Computed values

At the HSE06 level, La-site Ba in NbLaMg₂N₄ (No. 31) (1 of 4 replaced) shows a theoretical widest gap near the Fermi level of 2.608 eV, a theoretical gap between filled and empty levels of 0.546 eV, a net spin moment of the cell of 1 μB and a largest spin moment on one atom of 0.297 μB. At the GGA-PBEsol level, As-site Sb in Ga₃P₂As (No. 12) (1 of 6 replaced) shows a theoretical widest gap near the Fermi level of 0.403 eV and a theoretical gap between filled and empty levels of 0.403 eV. At the DD-RSH-CAM level, Si-site vanadium in HfSiO₄ (No. 141) (1 of 8 replaced) (remark: doubtful) shows a theoretical widest gap near the Fermi level of 5.769 eV. In the lab, undoped HfSiO4 (amorphous) shows a band gap of 6.0 eV. According to SOGGA11, a neutral N vacancy in GaN (No. 136) (32-atom supercell) has a theoretical widest gap near the Fermi level of 2.496 eV and a theoretical gap between filled and empty levels of 0.000 eV. Measurements on undoped GaN (P63mc) find a band gap of 3.39 eV (bulk). At the B3LYP level, huntite-type Al₃TbB₄O₁₂ (remark: doubtful) shows a theoretical widest gap near the Fermi level of 5.856 eV. At the HSE06 level, Se-site P in Cd₂Cs₂OSe₂ (No. 12) (1 of 8 replaced) shows a theoretical widest gap near the Fermi level of 1.133 eV, a theoretical gap between filled and empty levels of 0.946 eV, a net spin moment of the cell of 1 μB and a largest spin moment on one atom of 0.461 μB. At the SCAN+rVV10 level, K₂H₂AlOF₅ (No. 63) shows a theoretical widest gap near the Fermi level of 6.663 eV and a theoretical gap between filled and empty levels of 6.663 eV. At the optB88-vdW level, Cl substituting for F in HfVF6 (Fm-3m) (16.7% Cl) (remark: doubtful) shows a theoretical widest gap near the Fermi level of 3.206 eV. According to GGA-PBEsol, Mg₂TeO₅ (No. 15) has a theoretical widest gap near the Fermi level of 2.429 eV and a theoretical gap between filled and empty levels of 2.429 eV. According to HSE06, Si-site P (site 3 of 7) in Ge₅Si₇ (No. 25) (1 of 28 replaced) has a theoretical widest gap near the Fermi level of 0.873 eV and a theoretical gap between filled and empty levels of 0.000 eV. According to GGA-PBEsol, Hg-site Al (site 2 of 2) in Zn₃Hg₂MgTe₆ (No. 156) (1 of 8 replaced) has a theoretical widest gap near the Fermi level of 0.264 eV and a theoretical gap between filled and empty levels of 0.000 eV. According to LDA, Sr-site K in α-Ta₂SrO₆ (1 of 4 replaced) has a theoretical widest gap near the Fermi level of 2.786 eV and a theoretical gap between filled and empty levels of 0.038 eV. When undoped Ta2SrO6 (orthorhombic, Pnma) is measured, the band gap is 4.4 eV. According to HSE06, As substituting for S (site 1 of 3) in MgZn5S3Te3 (P3m1) (1 in 9) has a theoretical widest gap near the Fermi level of 1.207 eV and a theoretical gap between filled and empty levels of 0.000 eV. According to HSE12, Cd-site Hg in BiCdCsBr₆ (No. 149) (1 of 6 replaced) has a theoretical widest gap near the Fermi level of 4.059 eV and a theoretical gap between filled and empty levels of 4.059 eV. At the HSE06 level, a 2D form of CrLiBr₄ shows a theoretical widest gap near the Fermi level of 2.084 eV, a theoretical gap between filled and empty levels of 2.084 eV and a largest spin moment on one atom of 2.962 μB. According to HSE06, AlB₃P₃As (No. 6) has a theoretical widest gap near the Fermi level of 0.979 eV and a theoretical gap between filled and empty levels of 0.979 eV. At the HSE06 level, P substituting for Se in Zn4S3Se (P63mc) (1 in 6) shows a theoretical widest gap near the Fermi level of 2.364 eV and a theoretical gap between filled and empty levels of 0.000 eV. At the r2SCANh level, La substituting for Hf (site 1 of 2) in Hf3SnS8 (P2/m) (1 in 6) shows a theoretical widest gap near the Fermi level of 0.865 eV and a theoretical gap between filled and empty levels of 0.000 eV. At the r²SCAN level, Zn₂Hg₃BeTe₆ (No. 8) shows a theoretical widest gap near the Fermi level of 0.633 eV and a theoretical gap between filled and empty levels of 0.633 eV. According to RS-DDH, Si-site Sn (site 1 of 7) in 21R-SiC (14.3% Sn substitution) has a theoretical widest gap near the Fermi level of 1.663 eV and a theoretical gap between filled and empty levels of 1.663 eV. Experiment gives undoped SiC (21R, R3m) a band gap of 2.86 eV (4.2 K, indirect, exciton gap (exciton binding energy not added)). At the PBEsol+U level, Mg-site Cd in CaIrO3-type MgSiO₃ (1 of 6 replaced) shows a theoretical widest gap near the Fermi level of 4.203 eV and a theoretical gap between filled and empty levels of 4.203 eV. When undoped MgSiO3 (enstatite, Pbca) is measured, the band gap is 8.8 eV (300 K, normal-incidence specular reflectance). At the r²SCAN level, S substituting for Br (site 1 of 3) in Rb2CuBr3 (Pnma) (1 in 24) shows a theoretical widest gap near the Fermi level of 2.216 eV and a theoretical gap between filled and empty levels of 0.076 eV. At the GGA-PBEsol level, O-site P (site 1 of 3) in V₂Mg₃O₈ (No. 64) (1 of 16 replaced) shows a theoretical widest gap near the Fermi level of 1.137 eV and a theoretical gap between filled and empty levels of 0.000 eV. As measured, undoped V2Mg3O8 (Cmce) has an optical gap of 3.85 eV (fundamental absorption boundary, optical absorption). According to HSE12s, CuSiO₃ (No. 51) (remark: not the ground state; doubtful) has a theoretical widest gap near the Fermi level of 5.323 eV. Experimentally, CuSiO3 (dehydrated dioptase, R-3) has a band gap of 3.52 eV (powder, 300 K, UV-VIS reflectance).